At the r2SCAN+U level, VOF [P41212, #92] shows a total magnetic moment per atom of 0.67 μ_B/atom.
According to r2SCAN+rVV10, SnMo2O5 [P21/c] has a mass density of 6.28 g/cm^3, a decomposition energy ΔEd (compound minus competing phases) of 18 meV/atom, an E_coh per atom of 5.68 eV atom⁻¹ and a DOS at the Fermi level of 0.12 per eV per atom.
According to r2SCAN, a (11-26) slab of Th4Ir7Cu intermetallic [R-3m, #166] has a specific surface energy of 1.76 J/m2.
At the derived from G₀W₀@HSE06 level, In3As4F9 [R-3m] (start: HSE06) shows a G0W0 correction to the HSE06 band gap of 1.60 eV.
According to r2SCAN+rVV10, Y3O4 (yttrium oxide) [P21/c, #14] has a cell volume per atom of 16.2 Å³ per atom.
According to r2SCAN+U, Mn2IrO6 (manganese iridium oxide) [P21/c, #14] has a maximum on-site magnetic moment of 2.93 Bohr magnetons, a saturation magnetisation μ_0M_s of 0.65 T, an absolute value of the spin polarization at EF of 96 % and a magnetic energy difference ΔE = E_other − EFM (lowest-energy other order) of 22 meV per magnetic atom.
According to r2SCAN+rVV10, PbTiO4 (lead titanium oxide) [C2/c, #15] has a formation enthalpy of -2.14 eV atom⁻¹.
At the r2SCAN level, FeAl3C3 (iron aluminum carbide) [R3m, #160] shows a maximum on-site magnetic moment of 2.76 Bohr magnetons, a saturation magnetisation μ_0M_s of 0.00 T and a magnetic energy difference ΔE = E_other − EFM (lowest-energy other order) of -400 meV per magnetic atom.
At the r2SCAN+DMFT at 600 K level, PbNi2SnO6 (lead nickel tin oxide) [R3, #146] (double counting: following, bands: r2scan, kelvin: 600) shows a proportion of states on the magnetic ions at the poorer edge of the DMFT band gap, defined as 0 if the gap is absent or set by a broad band of 0.00 %.
According to r2SCAN, Ca4HfAs4 (calcium hafnium arsenide) [P-421c, #114] has a cell volume per atom of 27.6 Å³ per atom.
At the r2SCANh level, Ho2CrO5 (holmium chromium oxide) [Pnma, #62] shows a cell volume per atom of 12.8 Å³ per atom.
At the diffusion Monte Carlo on cohesion (with LDA's fixed nodes, against r2SCAN+rVV10) level, AlPS4 [I222, #23] shows a cohesive energy correction ΔE_coh from diffusion quantum Monte Carlo of -0.11 eV atom⁻¹.
At the r2SCAN level, MgCo3Zn2 intermetallic [P6/mmm, #191] shows a total magnetic moment per atom of 0.80 μ_B/atom.
According to r2SCAN+rVV10, InZrSbO6 [P21, #4] has a formation enthalpy of -2.42 eV atom⁻¹.
At the r2SCAN+rVV10 level, Fr2Te [Fm-3m] shows a computed band gap volume deformation potential of -0.92 eV, a dE_g/dP of 78.9 meV per GPa and a computed dE_g^dir/d ln V of -2.48 eV.
At the r2SCAN+rVV10 level, Pd2O(SO4) [P2/m, #10] shows a cell volume per atom of 12.3 Å³ per atom.
At the r2SCAN level, LiNbFe2P2 [P4mm] shows a maximum on-site magnetic moment of 2.31 Bohr magnetons, a saturation magnetisation μ_0M_s of 0.61 T, an absolute value of the spin polarization at EF of 19 % and a magnetic energy difference ΔE = E_other − EFM (lowest-energy other order) of 59 meV per magnetic atom.
According to r2SCAN, V9Cr3Ni4 intermetallic [P42/mmc, #131] has a formation enthalpy of -0.11 eV atom⁻¹.
According to r2SCAN+rVV10, zinc-blende CdTe [F-43m] has a shear modulus G of 14 GPa and a Young's modulus of 37 GPa. As measured, it has a shear modulus of 14.2 GPa and a Young's modulus of 37 GPa (zincblende).
According to r2SCAN, BaSrYNbO6 [F-43m, #216] has a mass density of 5.63 g/cm^3, a decomposition energy ΔEd (compound minus competing phases) of 38 meV/atom and an E_coh per atom of 6.50 eV atom⁻¹.
According to HSE06, ordered W0.5Mo0.5S2 [Pmm2, #25] has a computed electronic band gap of 1.79 eV. In experiments on W0.5Mo0.5S2 (alloy, P63/mmc), the band gap is 1.4 eV (photoluminescence at ambient conditions).
At the r2SCAN+U level, Cu3TcO4 (copper technetium oxide) [P-43m, #215] shows a formation enthalpy of -0.89 eV atom⁻¹.
According to HSE06, SrB2O3(OH)2 [P21/c] has a computed direct band gap of 7.64 eV.
At the r2SCAN+rVV10 level, Rb2(NH2)Cl [Pmn21, #31] shows a formation enthalpy of -1.04 eV atom⁻¹.
At the r2SCAN level, Mg2Nb3W5 intermetallic [P4/nmm, #129] shows a mass density of 11.67 g/cm^3, a decomposition energy ΔEd (compound minus competing phases) of 38 meV/atom, an E_coh per atom of 6.27 eV atom⁻¹ and a DOS at the Fermi level of 0.50 per eV per atom.
At the r2SCAN level, Sc5Pd2H6 (scandium palladium hydride) [I4/mmm, #139] shows a formation enthalpy of -0.79 eV atom⁻¹.
According to r2SCAN, a (01-18) slab of Zr2Nb4Fe7 intermetallic [R-3m, #166] has an E_vac − EF of 3.66 eV.
At the HSE06 level, Pb4Zr3TiO12 [I4mm] shows a computed electronic band gap of 3.28 eV.
According to r2SCAN+rVV10, Zn6TeSe4O5(TeO3) [P21] has a formation enthalpy of -1.11 eV atom⁻¹.
At the HSE06 level, CaC2 (calcium carbide) [I4/mmm, #139] shows a computed electronic band gap of 2.61 eV.
At the r2SCAN+rVV10 level, ordered Bi2Te0.5S2.5 [Pnma, #62] shows a total magnetic moment per atom of 0.00 μ_B/atom.
At the r2SCAN level, CuGa3O6 (copper gallium oxide) [Pc, #7] shows a formation enthalpy of -1.68 eV atom⁻¹.